1. monoclinic MnFe2 (space group C2/m), +2.4% uniaxial strain along [001]: WC density of states within about 0.4 eV of the Fermi level 1.131 states/eV per atom, largest spin moment on one atom 1.522 μB
2. tetragonal Ca2TiSnO6 (space group P4/mmm): PBE+U (remark: doubtful) hole mass (harmonic mean over directions) 1.216 m_e
3. W2MoS4Se2 (space group P3m1), -2% uniaxial strain along [0001]: PBE+D3(BJ) hole mass (harmonic mean over directions) 0.625 m_e, energy relative to the unstrained cell 1.628 meV/atom, uniaxial stress, positive in tension -1.354 GPa
4. CdI2-type hafnium diselenide, +3% biaxial strain in the (0001) plane: PBE+rVV10L volume 26.6 Å³/atom
5. cubic perovskite CaVO3, at 12 GPa: r2SCAN meta-GGA (remark: doubtful) largest spin moment on one atom 0.593 μB
6. trigonal TiWTaC3 (space group P3m1), -1% biaxial strain in the (0001) plane: DFT-LDA density of states within about 0.2 eV of the Fermi level 0.344 states/eV per atom
7. trigonal Sc2AlN3 (space group P-3m1), +1% uniaxial strain along [1-100]: GGA-PBEsol energy relative to the unstrained cell 1.148 meV/atom, uniaxial stress, positive in tension 3.740 GPa
8. tetragonal Mn3Co3Ni2N2 (space group P-4m2): GGA-PBEsol density of states within about 0.2 eV of the Fermi level 1.001 states/eV per atom, largest spin moment on one atom 2.167 μB
9. monoclinic HfNiGe2Si2 (space group C2): GGA-PBEsol mean distance from the Hf site to its 10 nearest neighbours 2.737 Å
10. Cs2Co3ZrF12 (space group R-3m): PBE+U volume 17.8 Å³/atom
11. trigonal Cd3S2Te (space group P3m1): r2SCAN meta-GGA shear modulus (Hill average) 15.85 GPa, Young's modulus (Hill average) 43.16 GPa, elastic constant C11 78.75 GPa, elastic constant C12 40.30 GPa, elastic constant C13 36.24 GPa
12. rhombohedral Ga2NSb (space group R3m): CHGNet 0.3.0 (machine-learned potential) (remark: doubtful: it relaxed to a cell whose proportions differ from the given one's by over 8%) volume 18.5 Å³/atom
13. trigonal magnesium germanium nitride (space group P3m1), +1% biaxial strain in the (0001) plane: PET-OMAD-S (machine-learned potential) (remark: without LO-TO splitting) top optical phonon 800 cm-1
14. cubic arsenic (space group Pm-3m): DFT-LDA (remark: doubtful) mean Fermi velocity 16.12 10⁵ m/s
15. defect chalcopyrite manganese thiogallate, spins alternating (001) planes: GGA-PBE net moment 0.00 μB/atom
16. η-AuSn4 (space group Ccce): PET-OMAD-S (machine-learned potential) volume 24.8 Å³/atom; vs observed: AuSn4 (Aea2): volume = 24.84 Å³/atom (diffraction)
17. Ti3Si (space group P42/n): BLYP density of states within about 0.4 eV of the Fermi level 1.222 states/eV per atom
18. tetragonal Cu15Al4 (space group P4/mmm), -2% biaxial strain in the (001) plane: EAM (force field) volume 12.2 Å³/atom
19. rhombohedral ordered In0.75Ga0.25As (space group R3m), +2.4% uniaxial strain along [0001]: rev-vdW-DF2 volume 28.6 Å³/atom
20. rhombohedral ordered AlIn0.5Ga0.5O3 (space group R3): SevenNet-l3i5 (machine-learned potential) bulk modulus 196 GPa
21. cubic NbIr3 (space group Pm-3m): PET-OMat-S (machine-learned potential) bulk modulus 290 GPa
22. tetragonal Rb2FBr (space group P4/mbm), +1% uniaxial strain along [100]: PBE+D3(BJ) mean electron mass 0.42 m_e
23. SbTaAs2Cl2 (space group P3m1): PBE+D3(BJ) volume 22.6 Å³/atom
24. trigonal GaBAsSb (space group P3m1): AM05 density of states within about 0.2 eV of the Fermi level 0.416 states/eV per atom, mean Fermi velocity 8.184 10⁵ m/s